Bi$_{2}$Pb$_{3}$S$_{6}$ [No. 166] was studied in DD-r2SCANH+SOC, where its calculated smallest direct gap equals 0.674 eV.
Within DFT-HSE06, AlAsCa$_{3}$O$_{3}$ [No. 194] is found to have a calculated smallest direct gap of 1.629 eV.
Within DFT (LDA), zinc silicon nitride (ZnSiN$_{2}$) [No. 160] (at 6 gigapascals) is found to have a calculated smallest direct gap of 1.103 eV.
Within PBEsol0, GaIn$_{2}$N$_{3}$ [No. 164] (under uniaxial strain of -0.75% in the [0001] direction) is found to have a calculated smallest direct gap of 2.406 eV.
Sn4GeTe5 [I4] was studied in DD-RSH-CAM, where its calculated smallest direct gap equals 0.619 eV.
Within DFT-r2SCAN, CaTlSbI4Br2 [C2] is found to have a calculated smallest direct gap of 2.681 eV.
SiH3Br [Cmc21] (at 1 GPa) was studied in HSE06+D3, where its calculated smallest direct gap equals 6.096 eV.
K2LiTlI4 [P2/m] was studied in sX-LDA, where its calculated smallest direct gap equals 3.700 eV.
In the lab, Cd0.25Zn0.75O (alloy, P63mc) shows a band gap of 2.46 eV (film, near-band-edge luminescence). ordered Cd$_{0.25}$Zn$_{0.75}$O [No. 115] was studied in r2SCAN0, where its calculated smallest direct gap equals 2.773 eV.
AlB$_{2}$N$_{3}$ [No. 119] was studied in HSE12, where its calculated smallest direct gap equals 5.420 eV.
AuLaS$_{2}$ [No. 166] was studied in DFT-HSE06, where its calculated smallest direct gap equals 3.606 eV and its hole mass (harmonic mean over directions) equals 0.602 m_e.
Within DFT-HSE06, wurtzite Si$_{0.5}$Ge$_{0.5}$ is found to have a calculated smallest direct gap of 1.139 eV.
Ba5Sb2OSe [P4/mmm] was studied in DD-RSH-CAM, where its calculated smallest direct gap equals 1.334 eV.